PET-OMat-S (machine-learned potential) gives PbFCl-type BaFCl (at 1 GPa) an average volume per atom of 23.8 Å^3/atom. As measured, BaFCl (P4/nmm) at ambient pressure has a volume of 23.56 Å³/atom (diffraction).